Calculated properties

Task: estimate the r²SCAN+rVV10 result for KNb3O8 (space group Cmcm).
Answer: theoretical bandgap 3.11 eV
When it is measured, the optical gap is 3.7 eV (at an unstated temperature, on a powder).

Task: estimate the r²SCAN+rVV10 result for NaCl-type potassium bromide (remark: without LO-TO splitting).
Answer: highest optical phonon frequency at Γ 125 cm^-1
As measured, KBr (Fm-3m) has a highest zone-centre phonon of 115 cm⁻¹ (film, far-infrared transmission).

Task: estimate the r²SCAN+D3 result for zircon-type lutetium orthovanadate (space group I4₁/amd) (remark: without LO-TO splitting).
Answer: highest optical phonon frequency at Γ 929 cm^-1
When it is measured, the highest zone-centre phonon is 899 cm⁻¹ (Raman).

Q: What does r2SCAN give for B19 TiPd (space group Pmma)?
A: The atomic volume is 15.7 Å3/atom.
Experimentally, TiPd (Pm-3m) has a volume of 16.08 Å³/atom (diffraction).